Computed values

Compound, Space group, System, Theory, Remark, Result, measured
CrSnO4, Cmmm, -, optB88-vdW+U, -, maximum local spin moment 2.105 μ_B, -
Ba2 Mn1 O6 Ta1, "Fm-3m, no. 225", -, HSE06, not the ground state, maximum local spin moment 3.927 μ_B, -
F4 Mo1 N2, "P-1, no. 2", external pressure of 4 GPa, optB88-vdW, -, maximum local spin moment 1.763 μ_B, -
Cr2 Mn1 S4, "P-1, no. 2", -, HSE12, -, maximum local spin moment 4.356 μ_B, "Cr2 Mn1 S4 (Fd-3m): ordered moment 4.7 μB (powder, for Mn, 4.2 K, neutron diffraction)"
MgVO2, C2/m, -, HSE06, -, maximum local spin moment 2.348 μ_B, -
Na1 O2 Tb1, "I4₁/amd, no. 141", -, HISS, -, maximum local spin moment 5.903 μ_B, -
As2 Eu1 Mg2, "P-3m1, no. 164", "(0001) biaxial strain, ε = -0.5%", PBEsol+D3(BJ)+U, -, maximum local spin moment 6.733 μ_B; E_strain 0.498 meV per atom; mean in-plane stress (negative in compression) -0.650 GPa, -
GdOF, P4/nmm, -, r2SCAN+SOC, -, maximum local spin moment 6.701 μ_B; maximum absolute site-resolved orbital moment m_orb 0.008 μ_B, -
CuCrO2, Cmcm, +1.5% uniaxial strain along [100], LDA, -, maximum local spin moment 2.857 μ_B, "unstrained CuCrO2 (R-3m): ordered moment 2.8 μB (single crystal, for Cr, 5 K, neutron diffraction)"
Cs2KMoF6, Fm-3m, -, PBEsol, -, maximum local spin moment 1.891 μ_B, -
RbVBr3, P63/mmc, -, PBEsol, not the ground state, maximum local spin moment 2.608 μ_B, "ordered moment 1.53 μB (for V, neutron diffraction)"
Cu1 F6 Li1 Sr1, "P312, no. 149", uniaxially strained by +0.75% along [1-100], r²SCAN, -, maximum local spin moment 1.237 μ_B; E_strain 0.126 meV per atom; stress along the uniaxial loading direction (positive for tension) 0.412 GPa, -
S2 Se3 Te1 V3, "Cm, no. 8", -, r2SCAN+D3(BJ), -, maximum local spin moment 1.064 μ_B, -
A-Gd₂O₃, -, +1.12% [1-100]/[0001] shear strain, HSE06, -, maximum local spin moment 6.921 μ_B; E_strain 0.437 meV per atom; shearing stress 0.880 GPa, -
Ni3 O6 Pt1, "R3, no. 146", -, PBEsol+SOC, -, maximum local spin moment 1.292 μ_B; maximum absolute site-resolved orbital moment m_orb 0.082 μ_B, -
F6 Mo1 Sb1, "R-3, no. 148", -, PBEsol+SOC, -, maximum local spin moment 2.525 μ_B; maximum absolute site-resolved orbital moment m_orb 0.091 μ_B, -
Bi1 Fe1 V1, "P6₃/mmc, no. 194", -, PBEsol+SOC, doubtful, maximum local spin moment 1.082 μ_B, -
VRuTaO6, P42nm, -, AM05, -, maximum local spin moment 0.002 μ_B, -
Co1 Nb1 O3, "R-3, no. 148", -, r²SCAN, -, maximum local spin moment 2.103 μ_B, -
Cu1 Ge3 Ni1 O8, "Cm, no. 8", -, HSE06, -, maximum local spin moment 1.741 μ_B, -
Cu2MnSnS4, I-4, -, PBEsol+SOC, not the ground state, maximum local spin moment 4.030 μ_B; maximum absolute site-resolved orbital moment m_orb 0.004 μ_B, "Cu2MnSnS4 (I-42m): ordered moment 4.28 μB (single crystal, for Mn, 2 K, single-crystal neutron diffraction)"
Br3 Cl1 Cu1 Rb2, "Amm2, no. 38", lattice fixed to that of Rb₂AgBr₃Cl, LDA, -, maximum local spin moment 0.000 μ_B, -
Cd2 Cl4 I2 Mn1, "C2/m, no. 12", -, HSE06, -, maximum local spin moment 4.564 μ_B, -
Mo3Rh2Co, P-6m2, at 8 GPa, HSE06, "doubtful: the run may have ended in a false, metastable or unconverged electronic or spin state", maximum local spin moment 1.991 μ_B, -
defect chalcopyrite MnGa₂Se₄, -, "(001) biaxial strain, ε = -3.6%", r²SCAN, -, maximum local spin moment 4.392 μ_B; E_strain 10.39 meV per atom; mean in-plane stress (negative in compression) -1.947 GPa, "unstrained MnGa2Se4 (I-4): ordered moment 4.8 μB (for Mn, neutron powder diffraction at 4.2 and 3 K)"
cubic MnZrF₆, -, "(001) biaxial strain, ε = +1%", r²SCAN, -, maximum local spin moment 4.436 μ_B; E_strain 2.020 meV per atom; mean in-plane stress (negative in compression) 1.796 GPa, -
Cu1 O2 S1 Si1, "Pmc2₁, no. 26", external pressure of 1 GPa, HSE06+D3(BJ), -, maximum local spin moment 0.560 μ_B, -
CrN, I4/mmm, -, HSE03, -, maximum local spin moment 2.538 μ_B, "CrN (phase not stated): ordered moment 2.36 μB (for Cr, 4.2 K, low-temperature distorted phase, neutron diffraction)"
CsNdS2, P63/mmc, at 1 GPa, PBEsol, -, maximum local spin moment 2.905 μ_B, -
F6 Ge2 Ni1, "P-3, no. 147", -, HSEsol, -, maximum local spin moment 1.807 μ_B, -
NiCN2, R-3m, -, PBEsol0, -, maximum local spin moment 1.627 μ_B, -
Hf1 S4 Se2 V2, "P-3m1, no. 164", lattice fixed to that of HfZr₂S₄Se₂, HISS, -, maximum local spin moment 1.850 μ_B, -